[SCAN] C15 YRh2: formation energy = -0.82 eV per atom; vs measured: formation enthalpy -196 kJ/mol, or -0.678 eV per atom (by direct-synthesis calorimetry)
[r2SCAN0] YAB (yttrium aluminum borate): formation energy = -3.15 eV per atom
[r2SCAN+D3] Laves phase CsBi2 [Fd-3m]: formation energy = -0.38 eV per atom
[B3LYP] Pb5Ge3O11 [P3]: formation energy = -1.54 eV per atom
[BEEF-vdW, with its ensemble's spread] B2 TiNi [Pm-3m]: formation energy = -0.35 eV per atom; vs measured: formation enthalpy -68 kJ/mol (B2)
[r2SCAN+rVV10, corrected for spin-orbit coupling] NaSb [P21/c]: formation energy = -0.44 eV per atom; vs measured: formation enthalpy -66.11 kJ/mol (selected value of Hultgren et al.)
[r2SCAN+D4] alpha-magnesium antimonide: formation energy = -0.51 eV per atom; vs measured: formation enthalpy -300.1 kJ/mol
[r2SCAN+D4] monoclinic CsInTe2 [C2/c, no. 15]: formation energy = -0.92 eV per atom